InPt5 in #189 by r2SCAN-L → V/N 16.4 Å³/atom
PbCd4SeTe4 in I4/mmm by HSE → V/N 28.2 Å³/atom
GaRhRuHf in #216 by HSEsol → V/N 14.7 Å³/atom
AlK2F5 in #123 by r²SCAN → V/N 16.0 Å³/atom [measured: volume = 16.45 Å³/atom (diffraction)]
CuIn2SnBi in P3m1 by r²SCAN → V/N 25.7 Å³/atom
W2HfTa3 in #123 by optB88-vdW → V/N 18.0 Å³/atom
AgMgF3 in #148 by GGA-PBEsol → V/N 13.3 Å³/atom
Ga2InScN4 in #166, biaxially strained by +1.2% in the (0001) plane by PET-OMAD-S (machine-learned potential) → V/N 10.8 Å³/atom
AgSr2 in #58, 2 GPa by AM05 → V/N 37.6 Å³/atom
Nb4Ti in #166 by r²SCAN → V/N 17.8 Å³/atom
GaGe in #36 by DFT-LDA → V/N 20.5 Å³/atom
CdZnSeTe in P3m1, -4.5% biaxial strain in the (0001) plane by r²SCAN → V/N 27.0 Å³/atom